Simulation summary

With GGA-PBEsol, we obtain for B20 CrSi an average volume per atom of 12 A^3/atom. In the lab, CrSi (P213) shows a volume of 12.33 Å³/atom (diffraction).
Calculations on N-site O (site 3 of 6) in orthorhombic Al$_2$N$_6$Sc$_3$Y (No. 25) (dopant: O, 16.7%) with r²SCAN yield a lattice constant a of 3.095 Å, a cell parameter along the b axis of 4.527 Å, a lattice parameter c of 9.413 Å, an average nearest-neighbor distance at the 6-coordinate dopant site of 2.250 Å and a volume change per atom of -0.612 %.
Calculations on a sheet of WMoS2Se2 (Pm) (2 layers) with r2SCAN+D3(BJ) yield a nearest-neighbor distance averaged over all atoms of 2.444 Å, a thickness excluding van der Waals radii of 9.829 Å and an average spacing between adjacent layers of 6.436 Å.
With SCAN, we obtain for a (11$\bar{2}$0) slab of InN (thickness ~7 Å, Ga replacing the outermost In atoms) an EA of 4.9 eV.
With PBE+D3(BJ), we obtain for an atomically thin sheet of monoclinic Nb$_2$O$_5$ (No. 11) (thickness of 2 layers) (remark: doubtful) a directionally averaged hole effective mass (harmonic mean) of 4.631 mₑ.
Calculations on an atomically thin sheet of rhombohedral NTe$_2$TiZr (No. 160) (1-layer) with optB88-vdW (remark: doubtful: it includes the strain energy of another functional's geometry) yield a ΔE$_f$ of -1.1 eV/atom.
Calculations on the monoclinic Nb$_2$S$_5$(100) surface (No. 5) (15.6 Å thick film) with HSE06+D3(BJ) yield a theoretical minimum direct energy gap of 1.337 eV.
With SevenNet-0 (machine-learned potential), we obtain for the cubic MnOsVZr(110) surface (No. 216) (6.6 Å thick film) a surface energy γ of 2.0 J m⁻².
With GGA-PBE, we obtain for In2GaTe3 (P-3m1) a lattice constant a of 4.382 Å and a lattice parameter c of 10.66 Å.
Calculations on a neutral In monovacancy in rhombohedral AlAsInSb (No. 160) (28-atom supercell, referenced to the pure elements) with r²SCAN (remark: doubtful: it includes the strain energy of another functional's geometry) yield an energy of formation of 3.9 eV.
Calculations on a (110) film of SnSe (about 11 Å thick) with r²SCAN (remark: doubtful: the k-mesh, or the interpolation on it, may be too coarse) yield a workfunction of 4.1 eV.
With GGA-PBEsol, we obtain for monoclinic Cd$_2$GeLi$_4$S$_8$Sn (No. 6) a directionally averaged hole effective mass (harmonic mean) of 0.753 mₑ, a G$_H$ of 15.45 GPa, an E$_{Hill}$ of 41.08 GPa, a maximum phonon frequency at Γ (simulation cell) of 406.0 cm⁻¹, a mixing enthalpy with respect to Pmn21 Li$_2$CdSnS$_4$ and Pmn21 Li$_2$CdGeS$_4$ of 1.930 meV per atom and a ν$_{VRH}$ of 0.329.
With GGA-PBEsol, we obtain for the (111) surface of Cu (Fm-3m) (16.5 Å film) a workfunction of 4.9 eV. As measured, the (111) surface of Cu (Fm-3m) has a work function of 4.95 eV (fcc, (111) face).
Calculations on the tetragonal As$_5$Ga$_2$In$_3$(100) surface (No. 119) (4.3 Å thick film) with LDA yield a VBM depth below vacuum of 5.1 eV.
With HSE, we obtain for orthorhombic CdCl$_2$ (No. 58) a theoretical band-gap energy of 3.8 eV. Experimentally, CdCl2 (phase not stated) has a band gap of 6.7 eV (35 K, approximate, onset of interband transition above exciton peak, reflectance).
Calculations on orthorhombic GeTe$_4$Zr (No. 36) with HSE yield a theoretical widest band gap in the vicinity of the Fermi level of 1.005 eV and a theoretical energy gap between occupied and unoccupied states of 1.005 eV. In experiments on GeTe4Zr (Cmc21), the optical gap is 0.5 eV (roughly, an indirect gap, at room temperature, from a Tauc plot, on bulk flakes).
With GGA-PBEsol, we obtain for triclinic As$_2$Br$_3$PZn$_6$ (No. 1) a density ρ of 5.145 g/cm^3, a nearest-neighbor distance averaged over all atoms of 2.377 Å, a lattice constant a of 4.049 Å, a cell parameter along the b axis of 6.965 Å, a lattice parameter c of 9.303 Å and an average distance between As and its 4 nearest neighbours of 2.425 Å.
With r2SCAN+D3(BJ), we obtain for the orthorhombic Bi$_2$Ca(001) surface (No. 63) (4.5 Å thick film) a workfunction of 3.8 eV.
With GGA-PBEsol, we obtain for trigonal Al$_2$GaIn$_3$N$_6$ (No. 156) a lattice constant a of 3.327 Å and a lattice parameter c of 16.32 Å.
With r²SCAN, we obtain for the hexagonal AsCaLi(10$\bar{1}$0) surface (No. 189) (18.6 Å thick film) an EA of 1.8 eV.
With HSE06@PBE, we obtain for the tetragonal O$_4$SZn(100) surface (No. 82) (10.0 Å thick film) an EA of 3.6 eV.
With GGA-PBE, we obtain for beta-N$_4$Si$_3$ (No. 176) (remark: doubtful: it includes the strain energy of another functional's geometry) a ΔE$_f$ of -1.1 eV/atom. Measurements on it find a formation enthalpy of -828 kJ/mol (powder, 298.15 K, fluorine combustion calorimetry).
With GGA-PBE, we obtain for the cubic AsTl(110) surface (No. 216) (13.5 Å thick film) a nearest-neighbor distance averaged over all atoms of 2.723 Å, a film thickness measured between the outermost atomic centers of 11.76 Å and a shortest nearest-neighbor distance of 2.711 Å.
Calculations on a neutral Sc monovacancy (site 2 of 2) in monoclinic AlN$_6$Sc$_3$Y$_2$ (No. 12) (36-atom supercell, referenced to the pure elements) with r²SCAN (remark: doubtful: it includes the strain energy of another functional's geometry) yield an energy of formation of 9.8 eV.